{"formula": "decane", "sg": "P-1", "case": "under an applied pressure of 1.5 GPa", "xc": "HSE06+D3", "unit-cell parameter a [Å]": 3.887, "b-axis length [Å]": 4.359, "c-axis lattice parameter [Å]": 13.14, "ρ [g/cm3]": 1.102, "mean distance to the closest neighbouring atom [Å]": 1.093, "shortest H–X distance (X in the first shell) [Å]": 1.089, "experiment": "C10H22 (P-1): a = 4.174, b = 4.724, c = 13.507 Å (150 K, on the paper's own axes)"}